Computed values

Calculations on AlGa2NAs2 [I-4m2, no. 119] with r2SCAN (remark: without LO-TO splitting) yield a highest optical phonon frequency at Γ of 473 cm^-1. Calculations on V5TiC3 [R3, no. 146] with r2SCAN+SOC yield a formation energy per atom of -0.6 eV atom⁻¹. With PET-MAD-S 1.6 (machine-learned potential), we obtain for Hf4C2AsSe [P-6m2, no. 187] an elastic tensor component C44 of 141.5 GPa, a νH of 0.197, a longitudinal wave speed cL in a polycrystal of 5.219 km/s, a transverse wave speed cT in a polycrystalline solid of 3.205 km/s and a Debye temperature from elastic constants of 420.1 K. Calculations on W7Ta [P4/mmm, no. 123] with PET-OMAD-S (machine-learned potential) yield a lowest Γ-point phonon frequency excluding acoustic modes (imaginary reported as negative) of 125.0 cm^-1. Calculations on B4As3P [P-43m] with r2SCAN yield an empirical Vickers hardness estimate of 21.93 GPa, a longitudinal wave speed cL in a polycrystal of 8.526 km/s, a transverse wave speed cT in a polycrystalline solid of 5.549 km/s and a Debye temperature from elastic constants of 767.3 K. Calculations on GaPt5P [P4/mmm, no. 123] with LDA yield an average DOS within approximately ±0.2 eV of the Fermi level of 0.164 states/eV per atom. Calculations on PbCa4O5 [I4/m, no. 87] with r2SCAN yield an effective mass of electrons of 0.98 m₀. With Stillinger-Weber (force field), we obtain for Zn3CdTe4 [P-4m2, no. 115] (-0.8% biaxial strain in the (001) plane) a mean atomic volume of 29 Å3/atom. With HSE06, we obtain for In2B3N5 [I-4m2, no. 119] a mean atomic volume of 9 Å3/atom. With PBEsol, we obtain for Y2SbTe [C2/m, no. 12] a mean atomic volume of 28 Å3/atom. Calculations on ZrBaP2O8 [P-3m1, no. 164] with SevenNet-l3i5 (machine-learned potential) yield a formation energy per atom of -2.8 eV atom⁻¹. With LDA+SOC, we obtain for FeMnSi8 [Cmmm, no. 65] a computed band gap of 0.0 eV. With PBEsol+SOC, we obtain for AlAg2LaMg [I-4m2, no. 119] an average DOS within approximately ±0.2 eV of the Fermi level of 0.794 states/eV per atom. With vdW-DF3-opt2, we obtain for Ti3WTa2 [Amm2, no. 38] (remark: doubtful: it includes the strain energy of another functional's geometry) a formation energy per atom of 0.0 eV atom⁻¹. Calculations on InZn3Ca [I4mm, no. 107] with PBEsol yield a bulk modulus B of 57 GPa. Calculations on CaK2Cl4 [C2/m, no. 12] with HSE06 yield a bulk modulus B of 17 GPa. With GFN1-xTB (tight binding), we obtain for GaO [P6_3mc, no. 186] a mean atomic volume of 15 Å3/atom. With r2SCAN, we obtain for ZnMoNb2 [P4/mmm, no. 123] (-1.5% uniaxial strain along [110]) a lowest Γ-point phonon frequency excluding acoustic modes (imaginary reported as negative) of 135.0 cm^-1. With r2SCAN, we obtain for ScGe [Cmcm, no. 63] (+3% shear strain between [001] and [100]) an average DOS within approximately ±0.2 eV of the Fermi level of 0.471 states/eV per atom, an average vF of 4.738 10⁵ m/s, a ΔE vs. the undeformed cell of 5.557 meV atom⁻¹ and a shear stress τ of 3.127 GPa. Calculations on NiFe3Ti8 [P422, no. 89] with mBEEF yield a formation energy per atom of -0.2 eV atom⁻¹. Calculations on BaPb2SrO4 [P4/mmm] with SevenNet-l3i5 (machine-learned potential) yield a Debye temperature from elastic constants of 274.7 K. Calculations on Mo4GeC2Sb [P-6m2, no. 187] (on the lattice of Nb4GeC2Sb) with PBEsol yield a computed band gap of 0.0 eV. Calculations on BaCaSb2N2 [P-4m2] with MS-PBEl (remark: doubtful) yield an average DOS within approximately ±0.2 eV of the Fermi level of 0.381 states/eV per atom. Calculations on Zn3MgSe3Te [P3m1, no. 156] with TASK yield an effective mass of electrons of 0.19 m₀. Calculations on VMoC [Cmmm, no. 65] with PET-MAD-S 1.6 (machine-learned potential) yield a lowest Γ-point phonon frequency excluding acoustic modes (imaginary reported as negative) of -114.3 cm^-1. With AM05, we obtain for Sn5Si [P-62m, no. 189] (remark: doubtful) an average DOS within approximately ±0.2 eV of the Fermi level of 0.476 states/eV per atom. With PBEsol, we obtain for SnSi3O8 [Cmmm] a Debye temperature from elastic constants of 892.2 K. With PBEsol, we obtain for SnCu3 [Immm, no. 71] an average DOS within approximately ±0.4 eV of the Fermi level of 0.254 states/eV per atom. With PET-OMAD-S (machine-learned potential), we obtain for WTa2HfC4 [Pmm2, no. 25] (remark: without LO-TO splitting) a highest optical phonon frequency at Γ of 694 cm^-1. With PBEsol, we obtain for Pb3S2Se [C2/c, no. 15] a formation energy per atom of -0.5 eV atom⁻¹. With r2SCAN, we obtain for RbAuS [Cmcm] a D_calc of 5.753 g/cm^3, an average nearest-neighbor distance ⟨dNN⟩ of 2.671 Å, a unit-cell edge length a of 6.646 Å, a b lattice parameter of 8.150 Å, a c-axis length of 6.704 Å and an average Rb-site bond length (13 nearest neighbors) of 3.677 Å. As measured, it has a = 6.639, b = 8.119, c = 6.596 Å (diffraction, on the paper's own axes). With vdW-DF-cx, we obtain for AgKCsSb [P2_1/m, no. 11] an effective mass of electrons of 0.38 m₀.